DFT results

TiSi₂O₆ (C2) | MACE-MPA-0 (machine-learned potential) | volume per atom 15.2 Å3/atom
Ge₈SiC₇ (P3m1), pressure: 1 GPa | DFT (LDA) | volume per atom 12.7 Å3/atom
Au₂Cu₃ intermetallic (I4/mmm) | PET-MAD-S 1.6 (machine-learned potential) | volume per atom 13.9 Å3/atom
Nb6AlPb (Pm-3) | DFT-HSE06 | volume per atom 18.0 Å3/atom
CSe₂ (P4₂/mnm), pressure: 0.5 GPa | PET-OMAD-S+D3(BJ) (machine-learned potential) | volume per atom 24.3 Å3/atom
Pb₅Si₄C₃ (Pm), pressure: 2 GPa | DFT-r2SCAN | volume per atom 22.3 Å3/atom
TaMoCN (P3m1), P3m1-type order, 6% pairs of dissimilar atoms | PET-MAD-S 1.6 (machine-learned potential) | volume per atom 10.7 Å3/atom
Sr₂CaGa₂P₄ (strontium calcium gallium phosphide) (P1), +1% strain applied along the [100] axis | DFT-r2SCAN | volume per atom 24.2 Å3/atom
21R-SiC, pressure: 4 GPa | DFT-r2SCAN | volume per atom 10.1 Å3/atom; vs experiment: SiC (P3m1) at ambient pressure: volume 10.34 Å³/atom (diffraction)
VPt₈ intermetallic (I4/mmm) | PET-OMat-S (machine-learned potential) | volume per atom 15.3 Å3/atom
IrIn₂BiO₈ (iridium indium bismuth oxide) (Cmmm), (001) biaxial strain, ε = +1.6% | SevenNet-l3i5 (machine-learned potential) | volume per atom 13.5 Å3/atom
V9MoW (Cm), at 4.5 GPa | MACE-MPA-0 (machine-learned potential) | volume per atom 13.6 Å3/atom
SrGeH₆ (Fm3̄m) | SCAN | volume per atom 16.3 Å3/atom
RbYIn₂Br₆ (rubidium yttrium indium bromide) (R3), (101̄0) biaxial strain, ε = -1.6% | SevenNet-l3i5 (machine-learned potential) | volume per atom 42.5 Å3/atom
Ta₆MoW₄Ru intermetallic (Imm2) | SevenNet-l3i5 (machine-learned potential) | volume per atom 16.9 Å3/atom
CB₄Cl₆O (R3m), pressure: 1.5 GPa | rev-vdW-DF2 | volume per atom 19.0 Å3/atom; vs experiment: CB4Cl6O (R3m) at ambient pressure: volume 22.69 Å³/atom (292 K, diffraction)
C₆H₁₀Cl₄N₄Pt (P1̄), pressure: 3 GPa | r²SCAN+D3(BJ) | volume per atom 10.7 Å3/atom; vs experiment: C6H10Cl4N4Pt (P-1) at ambient pressure: volume 12.77 Å³/atom (293 K, diffraction)
Sr5Pt4 (C2/m) | DFT-r2SCAN | volume per atom 29.3 Å3/atom
Cr₅B₃ (chromium boride) (I4/mcm), (001) biaxial strain, ε = +0.75% | PET-MAD-S 1.6 (machine-learned potential) | volume per atom 9.1 Å3/atom; vs experiment: unstrained Cr5B3 (I4/mcm): volume 9.91 Å³/atom (diffraction)
chalcopyrite ZnGeAs₂, +2.4% strain applied along the [100] axis | MACE-MPA-0 (machine-learned potential) | volume per atom 23.6 Å3/atom; vs experiment: unstrained ZnGeAs2 (I-42d): volume 22.40 Å³/atom (diffraction)
Rb₂Al₂Se₃S (P1), pressure: 3 GPa | DFT-PBEsol | volume per atom 26.3 Å3/atom
KAlTe2 (P42/m) | DFT-r2SCAN | volume per atom 48.5 Å3/atom
RhPt₈ intermetallic (I4/mmm), -1.5% strain applied along the [001] axis | DFT-HSE06 | volume per atom 14.9 Å3/atom
MgZnSe2 (P-6m2) | DFT-PBEsol | volume per atom 23.2 Å3/atom
HfZrCu₂Ga₂ intermetallic (P6̄m2), P6̄m2-type order, 75% pairs of dissimilar atoms | DFT-r2SCAN | volume per atom 16.3 Å3/atom
ZnPbTi₄N₂ (zinc lead titanium nitride) (P6̄m2), (0001) biaxial strain, ε = -0.8% | CHGNet 0.3.0 (machine-learned potential) | volume per atom 14.3 Å3/atom
Ag₃NbSe₃Te (R3m) | DFT-r2SCAN | volume per atom 30.4 Å3/atom
PbCdS2 (P4/mmm) | PET-MAD-S 1.6 (machine-learned potential) | volume per atom 23.7 Å3/atom
Pd₃Al intermetallic (Pm3̄m) | LAK | volume per atom 15.5 Å3/atom
ordered Hg₀.₄Zn₀.₆Te (I4̄m2) | DFT-r2SCAN | volume per atom 31.2 Å3/atom
C₅H₁₀N₂O₇P₂ (P1̄), pressure: 2 GPa | PET-MAD-S 1.6+D3(BJ) (machine-learned potential) | volume per atom 8.3 Å3/atom; vs experiment: C5H10N2O7P2 (P-1) at ambient pressure: volume 9.14 Å³/atom (298 K, diffraction)
Bi₃As₅Te₆ (Pm), (001) biaxial strain, ε = -2% | DFT-r2SCAN | volume per atom 30.2 Å3/atom